DFT results

HSE run on PdAg5 in P2/m, no. 10 finished: near-Fermi-level density of states (DOS, window half-width ≈ 0.4 eV) = 0.219 states/eV per atom
HSE run on CoNi3Pt2 in P3m1, no. 156 finished: near-Fermi-level density of states (DOS, window half-width ≈ 0.2 eV) = 0.344 states/eV per atom, degree of spin polarisation around E_F = -19.18 %, maximum local spin moment = 2.027 Bohr magnetons
r²SCAN run on Mg2GaSn in I4/mmm, no. 139 finished: near-Fermi-level density of states (DOS, window half-width ≈ 0.2 eV) = 0.417 states/eV per atom, average electron speed at the Fermi level = 12.12 10⁵ m/s, polarization-averaged intraband plasma energy = 9.556 eV, bare in-plane plasma frequency ω_p,ab = 10.11 eV, c-axis Drude plasma frequency = 8.339 eV, ⟨ρλ⟩ (orientational average) = 7.763 10⁻¹⁶ Ω m²
r²SCAN run on Cd2SiS4 in I-42m, no. 121 finished: ρ_calc = 3.650 g/cm³, average nearest-neighbor distance = 2.248 Å, unit-cell edge length a = 5.978 Å, unit-cell edge length c = 9.706 Å, average distance from the Cd site to its 4 nearest neighbors = 2.544 Å
LAK run on SrPbTi2O6 in Pmm2, no. 25 finished: computed direct gap E_g,dir = 2.908 eV
GGA-PBEsol run on RbAcTe2 in P63/mmc, no. 194 finished: computed E_g = 1.80 eV
PET-MAD-S 1.6 (machine-learned potential) run on SrGaAlS4 in P4/nbm, no. 125 finished: K_0 = 39 GPa
HSE run on dhcp Pd, -0.8% uniaxial strain parallel to [11-20] (remark: without LO-TO splitting) finished: highest phonon wavenumber at q = 0 (without LO–TO splitting) = 218 1/cm
GGA-PBEsol run on Pd3Pt in I4/mmm, no. 139, fixed Rh3Pt cell finished: basal-plane resistivity scaling figure of merit (ρ_0λ) = 4.047 10⁻¹⁶ Ω m², (ρλ)_c = 4.349 10⁻¹⁶ Ω m²
rVV10 run on Ga2AlTe3 in C2/m, no. 12 finished: volume = 31.6 Å3/atom
GGA-PBEsol run on Ba2GaSbO6 in Fm-3m, no. 225 finished: G_Hill = 89.35 GPa, Hill Young's modulus E_H = 224.4 GPa, elastic tensor component C11 = 234.3 GPa, elastic tensor component C12 = 112.2 GPa, elastic tensor component C44 = 115.3 GPa
PBEsol+DMFT run on NbPt in Amm2 finished: largest persistent d-electron local moment in the paramagnet = 0.162 Bohr magnetons, highest instantaneous on-site magnetic moment of the d electrons = 1.752 Bohr magnetons, quasiparticle mass enhancement = 1.115
r²SCAN+D3(BJ) run on NbWSSe3 in P3m1, no. 156, pressure: 4 GPa finished: lowest zone-center optical phonon frequency (negative if imaginary) = 31.61 1/cm
DFT-LDA run on Sr2LaNbO6 in Fm-3m, no. 225 finished: computed E_g = 3.06 eV
WC run on TiFe2Cr in P4/mmm, no. 123 finished: net magnetization = 0.45 μB per atom
WC run on K2MgSiTe4 in I-4 (remark: doubtful) finished: directional harmonic mean hole mass ⟨1/m_h*⟩⁻¹ = 0.821 mₑ
LAK run on FeIr2Rh in I-4m2, no. 119 finished: net magnetization = 0.95 μB per atom
r²SCAN run on RuAsP in Pmn21, no. 31, ε_biax = +3% in the (001) plane, all other strains zero finished: average nearest-neighbor distance = 2.387 Å, shortest Ru–neighbor distance in the first coordination shell = 2.369 Å, maximum first-shell bond length around ruthenium = 2.559 Å
GGA-PBEsol run on Ti6Sn2O in Fm-3m, no. 225 finished: computed E_g = 0.00 eV
OFR2 run on Hf4PdPt3Ge4 in P-43m finished: directional harmonic mean hole mass ⟨1/m_h*⟩⁻¹ = 0.352 mₑ
HSE run on LiAuCl2 in I-42d, on the lattice of LiAgCl2 finished: computed direct gap E_g,dir = 2.529 eV
PET-OMAD-S (machine-learned potential) run on AgAlS2 in P3m1, no. 156 finished: volume = 17.9 Å3/atom [measured: volume 18.14 Å³/atom (diffraction)]
BEEF-vdW run on ordered PbSe0.8Te0.2 in I4/mmm, no. 139 (remark: doubtful: it includes the strain energy of another functional's geometry) finished: heat of formation = -0.54 eV atom⁻¹
MACE-MPA-0 (machine-learned potential) run on Fe4Ag5 in I4/mmm, no. 139 (remark: without LO-TO splitting) finished: highest phonon wavenumber at q = 0 (without LO–TO splitting) = 184 1/cm